Simulation summary

| Formula | Symmetry | Case | Theory | Remark | Result | expt. |
|---|---|---|---|---|---|---|
| TaSr$_2$O$_4$ | I4/mmm | - | r2SCAN+rVV10 | - | magnetic moment per atom 0.00 μB per atom | - |
| OsScGe(10$\bar{1}$1) | P$\bar{6}$2m | - | r²SCAN | - | specific surface energy 2.05 J m⁻² | - |
| Pt$_4$Y$_3$Ge$_6$(014) | P2$_1$/m | - | r²SCAN | on (014), next to Pt and Y | r2SCAN H$_2$* dissociation barrier 0.09 eV; energy of the H$_2$ dissociation transition state with the r2SCAN functional -0.13 eV | - |
| IrOsSc$_2$(110) | Fm$\bar{3}$m | - | r²SCAN | - | E$_{vac}$ − E$_F$ 4.21 eV | - |
| Sr24Hf6O35S | P1 | - | r²SCAN | - | cell volume per atom 16.0 Å^3/atom | - |
| GaInO$_3$ II(10$\bar{1}$0) | - | - | r2SCAN+rVV10 | - | E$_{vac}$ − E$_{VBM}$ 6.21 eV | - |
| InAu$_5$Sr | I$\bar{4}$m2 | - | r²SCAN | - | shear modulus of elasticity 21 GPa; elastic modulus (E) 58 GPa | - |
| Sc$_3$Ge$_2$ | P4/mbm | - | r²SCAN | the magnetic order is undecided | maximum local moment m$_{max}$ 0.05 Bohr magnetons; net magnetization 0.03 T; absolute spin polarisation at the Fermi level 9 %; ferromagnetic stabilization energy relative to the lowest competing magnetic order 0.0 meV per magnetic atom | - |
| Al$_3$RuHf$_2$ | P6$_3$/mmc | - | r²SCAN | - | bulk modulus B$_0$ 155 GPa | - |
| orthorhombic bismuth ferrite | - | - | r2SCAN+U | - | maximum local moment m$_{max}$ 3.95 Bohr magnetons; net magnetization 0.00 T; ferromagnetic stabilization energy relative to the lowest competing magnetic order -197 meV per magnetic atom | BiFeO3 (R3c): ordered moment 3.75 μB (for Fe), saturation magnetisation 0.0146 T (nanostructure, 300 K, weak ferromagnetism, nanocrystalline film, from hysteresis loop) |
| YSrF$_5$ | C2/c | - | r²SCAN | - | bulk modulus B$_0$ 83 GPa | - |
| In$_4$GeS$_4$ | Pa$\bar{3}$ | substitutional As on the S site (AsS) | r2SCAN, against HSE06's band edges | - | donor ionization energy 0.89 eV; acceptor ionisation energy (E$_A$ − E$_V$) 1.40 eV; ionization energy of the deepest defect level, measured from the nearer band edge 0.89 eV | - |
| orthorhombic gadolinium scandate(021) | - | - | r²SCAN | - | specific surface energy 1.62 J m⁻² | - |
| Sb2Se2S | Pnma | - | r2SCAN+rVV10 | - | electron Fröhlich coupling constant α 0.95; Fröhlich polaron binding energy for electrons 18.8 meV; effective mass of the large electron polaron 0.371 mₑ; Fröhlich hole–LO-phonon coupling constant α 1.75; hole Fröhlich polaron binding energy E$_{pol}$ 35.4 meV; phonon-renormalized hole mass (Fröhlich polaron) 1.565 mₑ | - |
| SnGe4Te4Se | R3m | - | HSE06+D3 | - | computed E$_{gap}$ 0.66 eV | - |
| Cu(SCN)2 | P-1 | (001) surface | the study of adsorption in HSE06+D4 (starting from r2SCAN+rVV10's structures) | - | CO adsorption energy (HSE06+D4) -0.13 eV | - |
| Ag$_3$SeF$_2$(103) | Immm | - | r2SCAN+rVV10 | - | E$_{vac}$ − E$_F$ 5.36 eV | - |
| AlZn$_2$CuSe$_4$ | I$\bar{4}$ | - | r²SCAN | - | shear modulus of elasticity 31 GPa; elastic modulus (E) 80 GPa | - |
| CsSbI4 | C2/c | (20-1) surface | r2SCAN+rVV10 | - | specific surface energy 0.19 J m⁻² | - |
| 2H-zinc sulphide | - | - | HSE06 | - | cell volume per atom 20.0 Å^3/atom | volume 19.81 Å³/atom (diffraction) |
| Hg$_2$MgSe$_3$ | Imm2 | - | r2SCAN+rVV10 | - | donor level depth E$_C$ − E$_D$ (hydrogenic model) 3.6 meV; effective Bohr radius of a hydrogenic donor 125.0 Å; static dielectric constant for point-charge screening 15.8 | - |
| Cs2BaNb2O7 | Fmm2 | - | r²SCAN | - | shear modulus of elasticity 28 GPa; elastic modulus (E) 71 GPa | - |
| WY$_8$Si$_7$O$_{28}$ | Cm | - | r2SCAN0 | - | computed E$_{gap}$ 3.63 eV | - |
| Fe6CoGa | P4/mmm | - | r²SCAN | - | bulk modulus B$_0$ 178 GPa | - |